According to LDA, Pb$_{2}$SiC (P-6m2) has a cell volume per atom of 24.1 Å³/atom.
According to PBE, SrTiO3 (Pm-3m) (on the lattice of SrNbO3) has a calculated smallest direct gap of 2.032 eV. Experiment gives unstrained SrTiO3 (cubic perovskite, Pm-3m) a smallest direct gap of 3.77 eV (single crystal, 300 K, spectroscopic ellipsometry).
At the RPBE level, a free-standing 2D crystal of SnPtTe$_{4}$ shows a VBM depth below vacuum of 4.80 eV.
According to r2SCAN, KCNSe (Pbcm) has a mass per unit volume of 2.647 g/cc, a mean nearest-neighbour distance of 1.778 Å, a cell length a of 6.895 Å, a unit-cell parameter b of 6.822 Å, a lattice parameter c of 7.688 Å and an avg. 1NN shell distance (Se site) of 1.784 Å. As measured, KCNSe (P21/c) has a density of 2.347 g/cm³.